Simulation summary

We ran r2SCAN+SOC on Cu6NbTi5 in Immm, #71 and found that its average volume per atom is 14.3 Å³/atom.
We ran PET-MAD-S 1.6 (machine-learned potential) on AgGa2S3I in Cm and found that its average volume per atom is 24.7 Å³/atom.
When Ge7Se6Te in C2/m, #12 (at 1.5 gigapascals) is calculated with PET-OMat-S (machine-learned potential), the average volume per atom is 22.8 Å³/atom.
Experiment gives Al2Ti (Cmmm) at ambient pressure a volume of 16.09 Å³/atom (diffraction). When Al2Ti in I41/amd, #141 (at 10 gigapascals) is calculated with MACE-MPA-0 (machine-learned potential), the average volume per atom is 14.7 Å³/atom.
We ran MACE-MPA-0 (machine-learned potential) on SnAgRhZr in F-43m, #216 and found that its average volume per atom is 18.5 Å³/atom.
We ran GGA-PBEsol on Ni2Co4Fe in R3m, #160 ((0001) plane strained biaxially by -1.5%) and found that its average volume per atom is 10.2 Å³/atom.
When Hg2Cd4SeSTe4 in C222, #21 ((001) plane strained biaxially by -0.5%) is calculated with PET-OMat-S+D3(BJ) (machine-learned potential), the average volume per atom is 32.0 Å³/atom.
We ran r2SCAN meta-GGA on PdCaPO6 in P312, #149 ((0001) plane strained biaxially by -2.4%) and found that its average volume per atom is 11.1 Å³/atom.
Measurements on CF4 (C2/c) find a volume of 13.28 Å³/atom (diffraction). We ran rVV10 on CF4 phase II and found that its average volume per atom is 12.6 Å³/atom.
When ordered NiGe1.5Si0.5 in Aem2, #39 is calculated with MACE-MPA-0 (machine-learned potential), the average volume per atom is 14.8 Å³/atom.
When TiZr4LiGe4 in P4/m, #83 is calculated with SevenNet-l3i5 (machine-learned potential), the average volume per atom is 18.8 Å³/atom.
When K2WF6 in P-62m is calculated with PET-OMat-S (machine-learned potential), the average volume per atom is 15.4 Å³/atom.